DFT results

monoclinic GeHf₃O₈ [C2/m] was studied in PBEsol, where its calculated band gap equals 2.38 eV. monoclinic As₂Cd₂O₇ [C2/c] was studied in PBEsol, where its atomic volume equals 13.7 Å^3/atom. Measurements on As2Cd2O7 (C2/m) find a volume of 13.55 Å³/atom (293 K, diffraction). Within LDA, cubic FeSi₂ [Fm3̄m] ((001)-plane biaxial strain: +3.6%) is found to have an atomic volume of 12.9 Å^3/atom. Measurements on unstrained FeSi2 (P4/mmm) find a volume of 12.47 Å³/atom (diffraction). Within PBEsol, antifluorite Mg₂Si (-2.4% [001] uniaxial strain) is found to have a lowest optical phonon frequency at Γ (imaginary shown as negative) of 254.9 cm^-1. Within PBEsol, Be2Zn4S5Se [P3m1] is found to have a static dielectric constant of 8.8. Within r2SCAN+D3(BJ)-ATM, triclinic Al₂O₃S₃Si₂ [P1] (remark: doubtful: it includes the strain energy of another functional's geometry) is found to have an enthalpy of formation of -1.85 eV per atom. Within r2SCAN+D3(BJ), Al6PAs3Sb2 [P-4m2] (remark: doubtful: it includes the strain energy of another functional's geometry) is found to have an enthalpy of formation of -0.45 eV per atom. LiSO3F [C2/m] (+1.5% biaxial strain in the (001) plane, other dimensions held) was studied in rVV10, where its lowest optical phonon frequency at Γ (imaginary shown as negative) equals 16.14 cm^-1. tetragonal AlCd₂LiS₄ [I4̄2m] was studied in r2SCAN, where its electron band mass equals 0.25 m_e. Within r2SCAN+rVV10, cubic CSe [P2₁3] is found to have a calculated smallest direct gap of 2.348 eV. YCu2Al [R-3m] was studied in HSEsol, where its D(E) averaged from about 0.2 eV below to about 0.2 eV above EF equals 0.300 states/eV per atom and its average Fermi velocity equals 7.777 10⁵ m/s. KInH2F4 [I422] was studied in r2SCAN, where its hole effective mass mh* harmonically averaged over directions equals 0.933 m_e. tetragonal Mo₂V [I4/mmm] was studied in PBEsol, where its elastic stiffness coefficient c13 equals 156.7 GPa, its elastic stiffness coefficient c33 equals 454.8 GPa, its elastic stiffness coefficient c44 equals 82.64 GPa, its VRH Poisson's ratio equals 0.318, its longitudinal sound speed in the polycrystalline material equals 6.537 km s⁻¹ and its transverse elastic wave velocity in the polycrystal equals 3.379 km s⁻¹. Within PET-OMAD-S (machine-learned potential), orthorhombic Si₄Ta₂TiW [Pmm2] is found to have a lowest optical phonon frequency at Γ (imaginary shown as negative) of 83.52 cm^-1. orthorhombic AgMo₅RuTi [Pmm2] was studied in HSE03, where its D(E) averaged from about 0.2 eV below to about 0.2 eV above EF equals 0.702 states/eV per atom. Within MACE-MPA-0 (machine-learned potential), In3NbTe2 [I4/mmm] (on the lattice of In3SbTe2) (remark: without LO-TO splitting) is found to have a highest Γ-point phonon frequency of 168 cm^-1.